Calculated properties

[r2SCAN] AgFeO₄ (I4₁/a): average volume per atom = 11.6 Å³ per atom
[PBEsol] InAlTe3 (Cc): average volume per atom = 33.1 Å³ per atom
[HSE06] TiSi (C2/c): average volume per atom = 14.6 Å³ per atom
[MACE-MPA-0 (machine-learned potential)] Ag₄Y₄TeSe₇ (P3m1): average volume per atom = 25.1 Å³ per atom
[r2SCAN] Mg₂Ba₂AsPH₂ (P31m): average volume per atom = 21.9 Å³ per atom
[MACE-MPA-0+D3(BJ) (machine-learned potential)] Mg₂SeCl₂ (P3̄m1): average volume per atom = 21.2 Å³ per atom
[BEEF-vdW] IrCo₅Nb₂ (I4/mmm): average volume per atom = 12.7 Å³ per atom
[PET-OMAD-S+D3(BJ) (machine-learned potential)] Bi₂Ru₆Ti₄SbAs (Cm): average volume per atom = 16.1 Å³ per atom
[MACE-MPA-0 (machine-learned potential)] Al₆Cu₂Co₂RhPdHf₆ (P6̄): average volume per atom = 16.3 Å³ per atom
[PET-OMAD-S+D3(BJ) (machine-learned potential)] LaPSe (Pnma): average volume per atom = 23.3 Å³ per atom
[r2SCAN] Cs₂AsF₅ (I4mm): average volume per atom = 22.5 Å³ per atom
[PBEsol] AcNaPo₂ (R3̄m): average volume per atom = 37.8 Å³ per atom
[PET-OMAD-S (machine-learned potential)] powellite (MoCaO₄): average volume per atom = 12.8 Å³ per atom; vs experiment: volume = 12.98 Å³/atom (diffraction)
[MACE-MPA-0 (machine-learned potential)] ordered Sr₀.₈Ca₀.₂O (I4/m): average volume per atom = 16.9 Å³ per atom
[PBEsol] CuPd₂Pt₃ (P3̄m1): average volume per atom = 14.3 Å³ per atom
[r2SCAN] ordered Hf₀.₅Zr₁.₅Pd (P4mm): average volume per atom = 19.8 Å³ per atom